| compound | space group | case | method | remark | result | expt. |
|---|---|---|---|---|---|---|
| CdZnSe<sub>2</sub> | P3m1 | ε_[1-100] = -2%, uniaxial | Stillinger-Weber (force field) | - | energy relative to the unstrained cell 2.840 meV/atom; uniaxial stress, positive in tension -1.790 GPa | - |
| Li<sub>3</sub>Al<sub>2</sub> | R-3m | (11-20)-plane biaxial strain: +3.6% | GGA-PBE | - | volume 17 Å³ per atom | - |
| L12 Ni<sub>3</sub>Si | - | using the Ni<sub>3</sub>Ge cell parameters | GGA-PBE | - | mean distance to the nearest neighbour 2.531 Å; mean distance from the Si site to its 12 nearest neighbours 2.531 Å | - |
| HfCoSi4 | Amm2 | - | GGA-PBEsol | - | volume 14 Å³ per atom | - |
| antiperovskite La<sub>3</sub>AlC | - | - | GGA-PBE | - | bulk modulus 56 GPa | - |
| BiOCl | P4/nmm | using the YOCl cell parameters | GGA-PBE | doubtful | hole mass (harmonic mean over directions) 1.179 m_e | - |
| Hf2TiO6 | P-3m1 | at 5 GPa | r²SCAN | - | volume 10 Å³ per atom | - |
| RhNiAl2 | P4/mmm | -3.6% biaxial strain in the (001) plane, other dimensions held | PET-OMat-S (machine-learned potential) | - | lowest optical phonon at the zone centre (negative if imaginary) 167.8 cm⁻¹ | - |
| CuSe | P6<sub>3</sub>mc | - | PET-OMAD-S (machine-learned potential) | doubtful: it includes the strain energy of another functional's geometry | energy relative to the P63/mmc structure 18.40 meV/atom | - |
| In2Ga3AlSb6 | Cm | +1.2% shear strain between [010] and [100] | GGA-PBE | - | theoretical band gap 0.0 eV | - |
| Sc4CdAs4S | R3m | - | r2SCAN+rVV10 | - | theoretical smallest direct gap 1.663 eV | - |
| MgHgSe<sub>2</sub> | R3m | - | PET-MAD-S 1.6 (machine-learned potential) | - | volume 28 Å³ per atom | - |
| Ga<sub>3</sub>Te<sub>2</sub>S | P-3m1 | P3m1 ordered phase, 17% dissimilar pairs | DFT-LDA | doubtful: a label or description may not fit the structure that was computed | density of states within about 0.4 eV of the Fermi level 0.386 states/eV per atom | - |
| MnFe<sub>2</sub>Ni<sub>9</sub> | P-3m1 | (0001)-plane biaxial strain: +1.5% | MEAM (force field) | - | volume 11 Å³ per atom | - |
| PtNbS<sub>2</sub>Se<sub>2</sub> | P3m1 | - | vdW-DF-cx | - | density of states within about 0.2 eV of the Fermi level 0.614 states/eV per atom | - |
| In<sub>3</sub>Al<sub>2</sub>GaP<sub>3</sub>As<sub>3</sub> | Cm | ε_[001] = -3%, uniaxial | GGA-PBE | - | hole mass (harmonic mean over directions) 0.176 m_e; energy relative to the unstrained cell 6.611 meV/atom; uniaxial stress, positive in tension -2.803 GPa | - |
| ZnSnS<sub>2</sub> | - | 2D form | PET-MAD-S 1.6 (machine-learned potential) | - | formation energy -0.6 eV per atom | - |
| Ge<sub>5</sub>Si<sub>7</sub> | Cm | - | MACE-MPA-0 (machine-learned potential) | without LO-TO splitting | highest zone-center phonon frequency 399 cm⁻¹ | - |
| FeCo9 | P-6m2 | +3% uniaxial strain along [1-100] | GGA-PBE | - | density of states within about 0.2 eV of the Fermi level 0.954 states/eV per atom; spin polarisation near the Fermi level -64.47 %; largest spin moment on one atom 2.428 μB; energy relative to the unstrained cell 5.753 meV/atom; uniaxial stress, positive in tension 5.841 GPa | - |
| NaInCl4 | C2/m | - | PBE+D3(BJ) | - | density 3.030 g/cm³; mean distance to the nearest neighbour 2.566 Å; lattice constant a 11.86 Å; lattice constant b 3.857 Å; lattice constant c 6.875 Å; β of the conventional cell 103.0 ° | - |
| LaBi<sub>2</sub> | Cmce | - | PBE+D3(BJ) | - | volume 33 Å³ per atom | - |
| CdZn<sub>4</sub>STe<sub>4</sub> | Imm2 | - | GGA-PBE | - | volume 28 Å³ per atom | - |
| W<sub>3</sub>Ag | Cmmm | at 4.5 GPa | r2SCAN+rVV10 | - | density of states within about 0.2 eV of the Fermi level 0.565 states/eV per atom; mean Fermi velocity 5.666 10⁵ m/s | - |
| Tl<sub>2</sub>ZnVF<sub>7</sub> | Ima2 | - | PBE+U | - | lattice constant a 10.92 Å; lattice constant b 8.506 Å; lattice constant c 7.792 Å | - |
| Ba<sub>2</sub>CrFeO<sub>5</sub> | Cc | - | r²SCAN | - | largest spin moment on one atom 3.910 μB | - |
| TaWB4 | P-6m2 | - | r²SCAN | doubtful: it includes the strain energy of another functional's geometry | formation energy -0.5 eV per atom | - |
| InGaAlSb<sub>3</sub> | P3m1 | - | r2SCAN+D3(BJ) | - | volume 31 Å³ per atom | - |
| SnSi2O6 | C2/c | +0.5% biaxial strain in the (100) plane | GGA-PBEsol | without LO-TO splitting | highest zone-center phonon frequency 1086 cm⁻¹ | - |
| 2H-SiC | P63mc | - | PET-OMAD-S (machine-learned potential) | - | volume 10 Å³ per atom | volume 10.34 Å³/atom (diffraction) |
| Co<sub>2</sub>Fe<sub>3</sub> | C2/m | - | GGA-PBE | - | formation energy 0.0 eV per atom | - |
| RuCo<sub>2</sub>NiSi<sub>8</sub> | R3m | (0001)-plane biaxial strain: +2.25% | PET-OMat-S (machine-learned potential) | - | volume 14 Å³ per atom | - |
| GeSi<sub>7</sub> | I-42m | (001) biaxial strain, ε<sub>∥</sub> = -1.5%, ε<sub>⊥</sub> = 0 | GGA-PBE | - | mean distance to the nearest neighbour 2.353 Å; shortest distance from Ge to its first shell of neighbours 2.398 Å; longest distance from Ge to its first shell of neighbours 2.398 Å | - |